Simulation summary

According to HSE06, HfVF6 (Fm-3m) has a calculated smallest valence-to-conduction band separation at the same k-point of 4.01 eV.

According to r²SCAN, Ba4PdH2F6 (I4/mmm) has a net magnetic moment μ of 0.00 μ_B/atom.

According to r2SCAN+rVV10, monoclinic potassium tetrafluoroargentate(II) has a calculated energy gap of 1.27 eV.

At the r2SCAN+D4 level, molybdenum difluoride dioxide (#42) shows a crystal density of 4.27 g cm⁻³ and an energy above the convex hull of competing phases of -29 meV atom⁻¹. Measurements on MoO2F2 (phase not stated) find a density of 3.494 g/cm³ (298 K).

According to r²SCAN, RbBeNbO4 (#173) has an atomic volume of 16.3 Å³/atom.

According to r²SCAN, barium hydroxide (#62) has a calculated energy gap of 4.59 eV.

According to r2SCAN+rVV10, Hf4As2Te3 (R3m) has a net magnetic moment μ of 0.00 μ_B/atom.

At the HSE06 level, CaLu2O2F4 (#139) shows a calculated smallest valence-to-conduction band separation at the same k-point of 6.40 eV, a crystal density of 7.06 g cm⁻³ and an energy above the convex hull of competing phases of 31 meV atom⁻¹.

According to PBE, BaFe2O3S (#162) has an atomic volume of 17.6 Å³/atom.

At the PBE level, B19 WIr (Pmma) shows a formation energy from the elements of -0.30 eV atom⁻¹.

At the r²SCAN level, BaGaSnH (#156) shows an atomic volume of 24.3 Å³/atom.

At the r2SCAN+D4 level, Au5BrCl4 (#12) shows an atomic volume of 25.8 Å³/atom.

According to DD-r2SCANH, Ca2(BH4)3Cl (#20) has a calculated energy gap of 8.56 eV.

At the r2SCAN+rVV10 level, Sc2SnF8 (#63) shows an atomic volume of 13.7 Å³/atom.

At the r²SCAN level, AcAuTe (#62) shows a net magnetic moment μ of 0.00 μ_B/atom.

At the r²SCAN level, LiRh4SbAs2 (#123) shows a calculated energy gap of 0.00 eV.

At the r²SCAN level, BaLu2ZnO5 (#71) shows a crystal density of 8.72 g cm⁻³, an energy above the convex hull of competing phases of 45 meV atom⁻¹ and a cohesive energy of the solid of 6.04 eV atom⁻¹.

At the optB86b-vdW level, Cd(NH3)I2 (#160) shows an exfoliation energy of 35.5 meV/Å².

At the r²SCAN level, Rh3Pd3In2Si (P-62m) shows a formation energy from the elements of -0.49 eV atom⁻¹.

At the r²SCAN level, AuHg2I (P6/mmm) shows a formation energy from the elements of -0.04 eV atom⁻¹.

At the r²SCAN level, MnNiSi (#216) shows a maximum on-site magnetic moment of 3.28 μB, a magnetic polarization J of 0.91 T, a magnitude of the spin polarisation P at the Fermi energy of 21 % and an energy gain of the FM state over the most stable alternative spin configuration of 145 meV per magnetic atom. In experiments on MnNiSi (Pnma), the net moment is 0.873 μB/atom.

At the the Bethe-Salpeter equation (on r2SCAN's bands, from HSE06's gap) level, rubidium metatitanate (#63) (gap: HSE06) shows a first bright exciton energy (based on the HSE06 gap) of 3.64 eV.

According to r²SCAN, GdAg2Cd4 (#139) has an atomic volume of 21.2 Å³/atom.

According to r²SCAN, FeSiO3(OH) (Pm) has an atomic volume of 8.1 Å³/atom.

According to r²SCAN, Nd2Fe14Co3C3 (#166) has a crystal density of 7.58 g cm⁻³, an energy above the convex hull of competing phases of 112 meV atom⁻¹ and a N(E_F) of 0.55 per eV per atom.

According to r2SCAN+U, MgMn(CO3)2 (#13) has a formation energy from the elements of -2.07 eV atom⁻¹.

According to PBE against the same mixture, Tl2Hg3Se4 (C2/c) (compare: mixture) has an energy above the competing phase assemblage with the Perdew-Burke-Ernzerhof functional of -21 meV atom⁻¹.

At the PBE level, CuPtAsS2 (#36) shows a crystal density of 7.37 g cm⁻³, an energy above the convex hull of competing phases of -43 meV atom⁻¹, a cohesive energy of the solid of 4.02 eV atom⁻¹ and a N(E_F) of 0.07 per eV per atom. Experimentally, CuPtAsS2 (daomanite, Ama2) has a density of 7.57 g/cm³.

According to HSE06, SrTiN2 (P4/nmm) has an atomic volume of 14.4 Å³/atom.

According to HSE06, HfMoO4(TeO3) (#2) has a calculated energy gap of 4.93 eV.

At the PBE level, CsNaTe (#129) shows an atomic volume of 41.4 Å³/atom.

At the r2SCAN+rVV10 level, sodium thiophosphate (#121) shows a crystal density of 2.08 g cm⁻³, an energy above the convex hull of competing phases of 43 meV atom⁻¹ and a cohesive energy of the solid of 3.42 eV atom⁻¹. In experiments on Na3PS4 (cubic, I-43m), the density is 2.2 g/cm³ (approximate value).